First-principles data

| Formula | Symmetry | System | Theory | Remark | Result | experiment |
|---|---|---|---|---|---|---|
| ordered In<sub>0.5</sub>Ga<sub>0.5</sub>S<sub>0.5</sub>Se<sub>0.5</sub> | P-6m2, No. 187 | pressure: 2 GPa | PBE+D3(BJ) | - | volume per atom 24.0 Å³ per atom | - |
| Ti3VGe4Si4 | Imm2 | - | DFT (PBE) | - | volume per atom 15.0 Å³ per atom | - |
| La<sub>2</sub>LuAlO<sub>6</sub> | C2/m, No. 12 | uniaxial strain ε = -2.4% along [010] | DFT (PBEsol) | - | average electron effective mass 1.15 m_e | - |
| Y3Co2Si2 | Pbcm | - | DFT (PBE) | - | lattice parameter along the a axis 5.548 Å; b lattice parameter 7.605 Å; lattice constant c 12.56 Å | - |
| Hf<sub>2</sub>NbN<sub>3</sub> | Cmcm, No. 63 | - | r2SCAN meta-GGA | - | DOS within ~0.4 eV of E<sub>F</sub> 0.363 states/eV per atom; energy relative to the I4/mmm ordering 9.430 meV per atom | - |
| tetragonal ferrous telluride | - | - | rev-vdW-DF2 | - | net spin moment 0.98 μB per atom | - |
| LiAlSn<sub>2</sub>P<sub>4</sub> | I-4, No. 82 | pressure: 6 GPa | PBE+D3(BJ) | - | calculated minimum direct energy gap 1.324 eV | - |
| CaSnZnO<sub>3</sub> | P4mm, No. 99 | - | rev-vdW-DF2 | doubtful: the gap is so narrow that the bands may be crossed or inverted | calculated minimum direct energy gap 0.590 eV | - |
| Nb<sub>4</sub>AlC<sub>3</sub> | P6<sub>3</sub>/mmc, No. 194 | (11-20)-plane biaxial strain: -0.75% | r2SCAN meta-GGA | - | lattice parameter along the a axis 3.128 Å; lattice constant c 24.07 Å; theoretical density 7.036 g/cm³; average distance from each atom to its closest neighbor 2.269 Å; shortest center-to-vertex distance in the Nb coordination polyhedron 2.153 Å; longest Nb bond length in the first coordination shell 2.252 Å | unstrained Nb4AlC3 (413 MAX phase, P63/mmc): density = 7 g/cm³; unstrained Nb4AlC3 (P63/mmc): a = 3.13, c = 24.12 Å |
| ordered Na<sub>2</sub>Si<sub>0.5</sub>Ge<sub>0.5</sub>O<sub>3</sub> | Cm, No. 8 | - | DFT (PBE) | - | calculated band gap 3.28 eV | - |
| LiTiO2 | P4/mmm | - | vdW-DF | - | Debye temperature from elastic constants 842.7 K | - |
| zinc blende cadmium(II) telluride | - | - | DFT (PBEsol) | - | volume per atom 34.4 Å³ per atom | volume = 34.01 Å³/atom (diffraction) |
| Cd<sub>3</sub>SeTe<sub>2</sub> | P3m1, No. 156 | uniaxial strain ε = -2.4% along [0001] | PET-MAD-S 1.6 (machine-learned potential) | - | lowest q = 0 optical phonon frequency ν<sub>opt</sub> (minus sign if imaginary) 19.37 1/cm | - |
| Zr3As | P63/mmc | - | PET-OMAD-S (machine-learned potential) | - | volume per atom 19.5 Å³ per atom | - |
| ordered WS<sub>1.5</sub>Se<sub>0.5</sub> | P-6m2, No. 187 | ordered, space group P-6m2, 20% unlike pairs | r2SCAN+D3(BJ) | - | volume per atom 18.6 Å³ per atom | - |
| Cd<sub>2</sub>Zn | I4/mmm, No. 139 | - | DFT (PBE) | - | C13 45.84 GPa; C33 90.40 GPa; C44 1.36 GPa; VRH Poisson's ratio 0.448 | - |